tetragonal RuAl2 (No. 139) (uniaxial ε_[001] = +2.25%, ε_⊥ = 0) was studied in DFT (PBEsol), where its calculated energy band gap equals 0.00 eV. Experimentally, unstrained RuAl2 (Fddd) has a band gap of 0.3 eV (polycrystal, 95% dense, Arrhenius fit of resistivity above 500 K).
Within DFT-LDA, tetragonal BaZnAlSi2 (No. 119) is found to have a calculated energy band gap of 0.00 eV.
rhombohedral Na2SiTeO6 (No. 146) was studied in DFT (PBEsol), where its calculated energy band gap equals 3.24 eV.
tetragonal InGaAlBAs4 (No. 82) was studied in hybrid DFT (HSE06), where its calculated energy band gap equals 1.65 eV.
NiAs-type NbS (atoms initially in the NiAs-type arrangement) was studied in hybrid DFT (HSE06), where its calculated energy band gap equals 0.00 eV.
trigonal Ta4Nb2C3 (No. 156) was studied in rev-vdW-DF2, where its calculated energy band gap equals 0.00 eV.
Within hybrid DFT (HSE06), cubic ordered KTa0.75Nb0.25O3 (No. 229) is found to have a calculated energy band gap of 3.33 eV.
calcite-type SrCO3 (R-3c) was studied in DFT (PBEsol), where its calculated energy band gap equals 4.69 eV.